Computed values

Formula, Symmetry, Case, Functional, Remark, Result, measured
ordered W₀.₂₅Mo₀.₇₅, Pmma, uniaxially strained by +2.4% along [001], PET-MAD-S 1.6 (machine-learned potential), -, strain energy per atom 7.660 meV per atom; uniaxial tensile stress (negative in compression) 6.428 GPa, -
Hf3SnSe8, P-3m1, on the lattice of Hf3SnS8, PBE+D3(BJ), -, average nearest-neighbor distance 2.638 Å; mean distance d_avg of the 3 nearest atoms from the Se site 2.638 Å, -
S, P3121, -, PBE+D3(BJ), -, V/N 23 Å³ per atom, "S (Fddd): volume = 25.76 Å³/atom (298 K, diffraction)"
CoRu, P4/mmm, -, PET-OMat-S (machine-learned potential), -, single-crystal elastic constant C44 198.4 GPa; Voigt-Reuss-Hill Poisson ratio ν_VRH 0.253; longitudinal wave velocity of the polycrystalline aggregate 6.125 km/s; S-wave velocity of the polycrystalline material 3.521 km/s; elastic-constant Debye temperature T_D 506.2 K, -
Ca₂SbF, P4/mmm, -, SevenNet-0 (machine-learned potential), -, V/N 25 Å³ per atom, -
CsI, Fm-3m, -1.5% biaxial strain in the (001) plane, PBE, -, effective mass of electrons 0.34 mₑ, "unstrained CsI (CsCl type, Pm-3m): electron mass = 0.42 m_e (band mass, not polaron mass)"
Ba₂NiTl₂O₆, Aea2, -, PBE+U, -, cell parameter a 5.726 Å; b lattice parameter 22.77 Å; unit cell dimension c 5.685 Å, -
zinc-blende GaAs, F4̄3m, uniaxially strained by +1.5% along [110], GFN1-xTB (tight binding), -, V/N 24 Å³ per atom, unstrained GaAs (F-43m): volume = 22.59 Å³/atom (diffraction)
Hf₂ZrTiS₈, P4̄2m, -, mBJ, doubtful, orientationally averaged effective hole mass (harmonic average) 0.748 mₑ, -
Cu2NiSn, Amm2, -2% biaxial strain in the (001) plane, PET-OMat-S (machine-learned potential), -, V/N 14 Å³ per atom, unstrained Cu2NiSn (Fm-3m): volume = 13.26 Å³/atom (diffraction)
ordered GaP₀.₂As₀.₈, I4̄, (001)-plane biaxial strain: -1.5%, PBE0, -, "calculated direct gap E_g,dir 2.021 eV", "unstrained GaP0.2As0.8 (alloy, F-43m): band gap = 1.62 eV (300 K)"
ordered Cs₀.₇₅Rb₀.₂₅F, Cmmm, -, PET-MAD-S 1.6 (machine-learned potential), -, shear modulus (VRH average) 12.61 GPa; E_VRH 32.44 GPa, -
Cs₂CdHgH₆, Fm3̄m, -, PBE, -, density 5.960 g cm⁻³; average nearest-neighbor distance 2.342 Å; cell parameter a 8.670 Å; mean distance d_avg of the 2 nearest atoms from the H site 2.168 Å, -
CrFeO₃, R3c, -, PBE, -, effective mass of electrons 5.80 mₑ, -
TaOs₂Al, Fm3̄m, -, r2SCAN+rVV10, -, average DOS within approximately ±0.2 eV of the Fermi level 0.028 states/eV per atom, -
ordered Sn₀.₁Ge₀.₉, Imm2, uniaxially strained by -0.8% along [001], PBEsol, -, maximum first-shell bond length around germanium 2.627 Å; average lateral strain 0.233 %, -
CuSb₄AlTe₈, C2/m, "uniaxial [010] strain of +2%, laterally clamped", LDA, -, strain energy per atom 2.793 meV per atom; uniaxial tensile stress (negative in compression) 1.547 GPa, -
spinel MnCr2S4, Fd-3m, -, HSE06, not the ground state, calculated electronic band gap 1.9 eV, -
MnFeIrNi₅, Pmm2, -, BLYP, -, average DOS within approximately ±0.2 eV of the Fermi level 1.091 states/eV per atom; spin polarisation of the electronic states near the Fermi level 1.80 %; maximum local spin moment 2.973 μB, -
rhombohedral BaTiO₃, -, (0001)-plane biaxial strain: -0.8%, rigid-ion Morse (force field), doubtful, strain energy per atom 1.998 meV per atom; average in-plane stress (σ_xx + σ_yy)/2 (tensile > 0) -3.151 GPa, -
TiTaAl₄, Amm2, uniaxially strained by -1% along [010], r²SCAN, -, average DOS within approximately ±0.2 eV of the Fermi level 0.380 states/eV per atom, -
Y₂FeO₄, Pbca, -, PBE+U, -, V/N 13 Å³ per atom, -
AgY₃S₃TeSe, P6̄, -, PBEsol, -, calculated electronic band gap 1.6 eV, -
ordered Sn₀.₅Ge₀.₅, P6₃mc, "uniaxial [112̄0] strain of +1.6%, laterally clamped", r²SCAN, -, strain energy per atom 2.432 meV per atom; uniaxial tensile stress (negative in compression) 1.666 GPa, -
ordered Sn₀.₅Ge₀.₅Se, Pm, -, PBEsol, -, smallest first-neighbour distance of selenium 2.619 Å; maximum first-shell bond length around selenium 3.246 Å, -
HgZnSeTe, R3m, (0001)-plane biaxial strain: -1.2%, Stillinger-Weber (force field), without LO-TO splitting, highest phonon wavenumber at q = 0 (without LO–TO splitting) 294 1/cm, -
IrCu, Pm3̄m, -, PBEsol, doubtful, average DOS within approximately ±0.2 eV of the Fermi level 1.542 states/eV per atom; maximum local spin moment 0.421 μB, -
C11b Cr₂Al, I4/mmm, uniaxially strained by -1% along [110], RPBE, -, average DOS within approximately ±0.2 eV of the Fermi level 0.895 states/eV per atom; average band velocity magnitude at E_F 2.593 10⁵ m/s; strain energy per atom 1.238 meV per atom; uniaxial tensile stress (negative in compression) -2.907 GPa, -
TiWCoAl₃, Amm2, -, PBE, -, net spin moment 0.1 μ_B/atom, -
3R-MoS2, R3m, -1.5% biaxial strain in the (0001) plane, PBE+D3(BJ), without LO-TO splitting, highest phonon wavenumber at q = 0 (without LO–TO splitting) 470 1/cm, "unstrained MoS2 (P63/mmc): highest zone-centre phonon = 470 cm⁻¹ (300 K, infrared reflectivity)"
B2 RhAl, -, -, PBE+SOC, -, average DOS within approximately ±0.2 eV of the Fermi level 0.287 states/eV per atom; average band velocity magnitude at E_F 5.402 10⁵ m/s, -
ScGa3N4, P-6m2, at 4.5 GPa, LDA, -, V/N 11 Å³ per atom, -